Simulation summary

Ta₂AlC MAX phase ((112̄0) biaxial strain, ε∥ = -3%, ε⊥ = 0) was studied in DFT (PBEsol) (remark: without LO-TO splitting), where its highest phonon wavenumber at q = 0 (without LO–TO splitting) equals 738 cm^-1. Within PET-OMAD-S (machine-learned potential), SrCa3S4 (space group P4/mmm) (remark: without LO-TO splitting) is found to have a highest phonon wavenumber at q = 0 (without LO–TO splitting) of 284 cm^-1. SrIn5 (space group P6/mmm) was studied in DFT (PBEsol) (remark: without LO-TO splitting), where its highest phonon wavenumber at q = 0 (without LO–TO splitting) equals 132 cm^-1. SrSn₅Te₆ (strontium tin telluride) (space group C2/m) was studied in r2SCAN meta-GGA (remark: without LO-TO splitting), where its highest phonon wavenumber at q = 0 (without LO–TO splitting) equals 130 cm^-1. SrPdAuSi₂ (strontium palladium gold silicide) (space group I4̄m2) was studied in vdW-DF2 (remark: without LO-TO splitting), where its highest phonon wavenumber at q = 0 (without LO–TO splitting) equals 300 cm^-1. Within r2SCAN meta-GGA, CsKBe₂Br₆ (cesium potassium beryllium bromide) (space group Cm) ((100) in-plane biaxial strain of -0.75%) (remark: without LO-TO splitting) is found to have a highest phonon wavenumber at q = 0 (without LO–TO splitting) of 544 cm^-1. Within DFT (PBEsol), niobium disulfide (NbS₂) (space group P4₂/mnm) (pressure: 2.5 GPa) (remark: without LO-TO splitting) is found to have a highest phonon wavenumber at q = 0 (without LO–TO splitting) of 452 cm^-1. Measurements on NbS2 (3-layer polytype, R3m) at ambient pressure find a highest zone-centre phonon of 450 cm⁻¹ (Raman spectroscopy). Within PET-MAD-S 1.6 (machine-learned potential), Li₃F₂Cl (space group P3̄m1) (remark: without LO-TO splitting) is found to have a highest phonon wavenumber at q = 0 (without LO–TO splitting) of 508 cm^-1. Within PET-OMAD-S (machine-learned potential), SrPd2SiAs (space group I4mm) (remark: without LO-TO splitting) is found to have a highest phonon wavenumber at q = 0 (without LO–TO splitting) of 314 cm^-1. Within PET-OMAD-S (machine-learned potential), Mg₂CuAlSe₄ (magnesium copper aluminum selenide) (space group I4̄2m) ((100) in-plane biaxial strain of +3%) (remark: without LO-TO splitting) is found to have a highest phonon wavenumber at q = 0 (without LO–TO splitting) of 337 cm^-1. Within r2SCAN meta-GGA, Sc₅SbP₄ (space group Immm) (remark: without LO-TO splitting) is found to have a highest phonon wavenumber at q = 0 (without LO–TO splitting) of 340 cm^-1. Within DFT (PBEsol), K₂NaIrH₆ (potassium sodium iridium hydride) (space group Fm3̄m) ((110) in-plane biaxial strain of +0.8%) (remark: without LO-TO splitting) is found to have a highest phonon wavenumber at q = 0 (without LO–TO splitting) of 2026 cm^-1. Al₄AsO₃ (space group I4/mmm) was studied in DFT (PBEsol) (remark: without LO-TO splitting), where its highest phonon wavenumber at q = 0 (without LO–TO splitting) equals 668 cm^-1. Within PET-OMat-S (machine-learned potential), SrMgTiPt₂ intermetallic (space group I4̄m2) (remark: without LO-TO splitting) is found to have a highest phonon wavenumber at q = 0 (without LO–TO splitting) of 306 cm^-1. Within DFT (PBEsol), Ti₃Pt₄ intermetallic (space group I4/mmm) (remark: without LO-TO splitting) is found to have a highest phonon wavenumber at q = 0 (without LO–TO splitting) of 268 cm^-1. Within r2SCAN meta-GGA, BaCaSnSb₂ (barium calcium tin antimonide) (space group Cmc2₁) (with the lattice vectors of BaCaZnSb₂) (remark: without LO-TO splitting) is found to have a highest phonon wavenumber at q = 0 (without LO–TO splitting) of 229 cm^-1. Within PET-MAD-S 1.6 (machine-learned potential), cadmium silicon phosphide (CdSiP₂) (space group Pna2₁) (remark: without LO-TO splitting) is found to have a highest phonon wavenumber at q = 0 (without LO–TO splitting) of 481 cm^-1. Within GFN1-xTB (tight binding), InGa₂P₂As (space group I4̄m2) (remark: without LO-TO splitting) is found to have a highest phonon wavenumber at q = 0 (without LO–TO splitting) of 337 cm^-1. TaNbAsBi (space group Pc) was studied in DFT (PBEsol) (remark: without LO-TO splitting), where its highest phonon wavenumber at q = 0 (without LO–TO splitting) equals 263 cm^-1. strontium thioaluminate (SrAl₂S₄) (space group Cccm) was studied in r2SCAN meta-GGA (remark: without LO-TO splitting), where its highest phonon wavenumber at q = 0 (without LO–TO splitting) equals 523 cm^-1. Within DFT (PBEsol), Ti₅Ag intermetallic (space group Cmmm) (remark: without LO-TO splitting) is found to have a highest phonon wavenumber at q = 0 (without LO–TO splitting) of 261 cm^-1. BaCaOSe (space group P6₃mc) (with the lattice vectors of BaCaOS) was studied in LC-ωPBE (remark: without LO-TO splitting), where its highest phonon wavenumber at q = 0 (without LO–TO splitting) equals 585 cm^-1. Within PET-MAD-S 1.6 (machine-learned potential), Zr₃CuAu₂Ga₃Sn₃ (space group P1̄) ((010) in-plane biaxial strain of -3%) (remark: without LO-TO splitting) is found to have a highest phonon wavenumber at q = 0 (without LO–TO splitting) of 244 cm^-1. MgPt₄AgSb (magnesium platinum silver antimonide) (space group P4/mmm) was studied in HSE06 hybrid DFT (remark: without LO-TO splitting), where its highest phonon wavenumber at q = 0 (without LO–TO splitting) equals 258 cm^-1.